Simulation summary

Na$_2$MnCl$_4$(010) surface (Pbam), 17.6 Å film by r²SCAN -> calculated band gap E$_g$ 3.1 eV
K5RbF6 (No. 12) by HSEsol -> calculated band gap E$_g$ 8.1 eV
Sc$_2$GaN$_3$ (Cmc2$_1$) by revPBE -> calculated band gap E$_g$ 1.1 eV
SiSn(11$\bar{2}$0) surface (P6$_3$/mmc), 7.6 Å film by PBEsol -> calculated band gap E$_g$ 0.0 eV
W2Mo2S2Te5Se (Pm) by HSE06 -> calculated band gap E$_g$ 1.1 eV
GeSiO$_4$ (Pmn2$_1$) by LDA -> calculated band gap E$_g$ 2.9 eV
cadmium telluride(110) surface, 18.4 Å film by r²SCAN -> calculated band gap E$_g$ 1.6 eV [experimental value: bulk CdTe (β, F-43m): band gap = 1.44 eV (300 K)]
monoclinic zirconium dioxide(010) surface, 7.9 Å film by LDA -> calculated band gap E$_g$ 2.2 eV [experimental value: bulk ZrO2 (P21/c): band gap = 5.5 eV]